First-principles data

Calculations on W3AlC2 in P6_3/mmc, No. 194 with PET-MAD-S 1.6 (machine-learned potential) (remark: without LO-TO splitting) yield a highest Γ-point phonon frequency of 672 cm⁻¹. With GFN1-xTB (tight binding), we obtain for SiGe in P2_1/m, No. 11 (under biaxial strain of -1% in the (001) plane) (remark: without LO-TO splitting) a highest Γ-point phonon frequency of 447 cm⁻¹. As measured, Si0.5Ge0.5 (diamond-type random alloy, Fd-3m) has a highest zone-centre phonon of 490 cm⁻¹ (film, 300 K, Raman scattering). With PBE+D3(BJ), we obtain for NaCl-type cesium iodide (under biaxial strain of -1.5% in the (001) plane) (remark: without LO-TO splitting) a highest Γ-point phonon frequency of 73 cm⁻¹. When unstrained CsI (Pm-3m) is measured, the highest zone-centre phonon is 63.7 cm⁻¹ (give or take 1.7). With PET-OMat-S (machine-learned potential), we obtain for In4NPAs2 in P-42m (remark: without LO-TO splitting) a highest Γ-point phonon frequency of 394 cm⁻¹. With r2SCAN+D3(BJ), we obtain for KLiSe in P4/nmm, No. 129 ([100] axis strained by +1.6%, remaining dimensions unchanged) (remark: without LO-TO splitting) a highest Γ-point phonon frequency of 377 cm⁻¹. With PBE, we obtain for KBiO2 in R-3m, No. 166 (remark: without LO-TO splitting) a highest Γ-point phonon frequency of 383 cm⁻¹. Calculations on ThCo2 in Fd-3m with SevenNet-0 (machine-learned potential) (remark: without LO-TO splitting) yield a highest Γ-point phonon frequency of 191 cm⁻¹. With PBE+D3, we obtain for PbGeC2 in P-4m2, No. 115 (+2% uniaxial deformation along [110]) (remark: without LO-TO splitting) a highest Γ-point phonon frequency of 609 cm⁻¹. Calculations on SnVGe2 in Pmm2 with MACE-MPA-0 (machine-learned potential) (remark: without LO-TO splitting) yield a highest Γ-point phonon frequency of 276 cm⁻¹. With PBEsol, we obtain for hexagonal molybdenum phosphide (under biaxial strain of -1.2% in the (0001) plane) (remark: without LO-TO splitting) a highest Γ-point phonon frequency of 422 cm⁻¹. Measurements on unstrained MoP (P-6m2) find a highest zone-centre phonon of 409 cm⁻¹ (single crystal, Raman at room temperature). With LDA, we obtain for α-sodium disulfide in P-62m, No. 189 (under an applied pressure of 1 GPa) (remark: doubtful; without LO-TO splitting) a highest Γ-point phonon frequency of 475 cm⁻¹. As measured, NaS (P63/mmc) at ambient pressure has a highest zone-centre phonon of 450 cm⁻¹ (powder, Raman). Calculations on hexagonal-diamond germanium in P6_3/mmc, No. 194 (under biaxial strain of -0.75% in the (0001) plane) with PBE (remark: without LO-TO splitting) yield a highest Γ-point phonon frequency of 284 cm⁻¹. Experiment gives unstrained Ge (4-layer polytype, P63/mmc) a highest zone-centre phonon of 299 cm⁻¹ (powder, Raman). With MACE-MPA-0+D3(BJ) (machine-learned potential), we obtain for Y2InGaSe6 in P-6m2, No. 187 (remark: without LO-TO splitting) a highest Γ-point phonon frequency of 228 cm⁻¹. With SevenNet-l3i5 (machine-learned potential), we obtain for MgSn2ZnO4 in P3m1, No. 156 (remark: without LO-TO splitting) a highest Γ-point phonon frequency of 532 cm⁻¹. Calculations on GeTi3O8 in P312 (-4.5% uniaxial strain along [0001], other dimensions held) with PET-OMat-S+D3(BJ) (machine-learned potential) (remark: without LO-TO splitting) yield a highest Γ-point phonon frequency of 1056 cm⁻¹. Calculations on In4Te2SeS in P3m1, No. 156 with SevenNet-0+D3(BJ) (machine-learned potential) (remark: without LO-TO splitting) yield a highest Γ-point phonon frequency of 225 cm⁻¹.